PBE run on YIn3Te4 (space group I422) finished: average volume per atom = 30 A^3/atom
PBEsol run on monoclinic HfZrTi2Si4 (space group Pm), +1.5% biaxial strain parallel to (010) finished: distance from hafnium to the furthest atom in its first coordination sphere = 2.887 Å, out-of-plane strain ε⊥ for the (010) orientation = -1.127 %
HSEsol run on SnSiF8, 2D form finished: computed VBM–CBM gap = 6.6 eV
PET-OMat-S (machine-learned potential) run on rhombohedral Si2GeSn (space group R3m) finished: formation energy = 0.1 eV/atom
PBE run on trigonal Y2Mn12As7 (space group P-3) finished: average volume per atom = 15 A^3/atom
PBE run on RhIrO4 (space group Cmmm) finished: average volume per atom = 11 A^3/atom
PBEsol run on rhombohedral InAlO3 (space group R32) finished: unit-cell edge length a = 5.192 Å, cell parameter along the c axis = 13.61 Å, calculated density = 5.952 g cm⁻³, avg. NN distance rNN = 1.973 Å, shortest bond length from O to its first coordination sphere = 1.925 Å, distance from oxygen to the furthest atom in its first coordination sphere = 2.078 Å
vdW-DF-C09 run on hexagonal Cr3Pt (space group P6_3/mmc) finished: density of states within about 0.2 eV of the Fermi energy = 1.056 states/eV per atom
PET-MAD-S 1.6+D3(BJ) (machine-learned potential) run on trigonal Ga8As7P (space group P3m1), -1.6% biaxial strain parallel to (0001) (remark: without LO-TO splitting) finished: highest optical phonon frequency at Γ = 368 1/cm
optB88-vdW run on 1T-platinum diselenide (space group P-3m1), uniaxially strained by -3% along [1-100] (remark: doubtful: it relaxed to a cell whose proportions differ from the given one's by over 8%) finished: average volume per atom = 22 A^3/atom [lab value: unstrained PtSe2 (P-3m1): volume = 20.18 Å³/atom (diffraction)]
PBE run on tetragonal Sn5SSeTe3 (space group I4mm), +3% biaxial strain parallel to (110) finished: unit-cell edge length a = 4.489 Å, cell parameter along the c axis = 32.31 Å, calculated density = 5.550 g cm⁻³, avg. NN distance rNN = 2.910 Å, shortest bond length from Se to its first coordination sphere = 2.782 Å, distance from selenium to the furthest atom in its first coordination sphere = 3.547 Å
PBEsol run on L12 ScIn3 finished: B0 = 65 GPa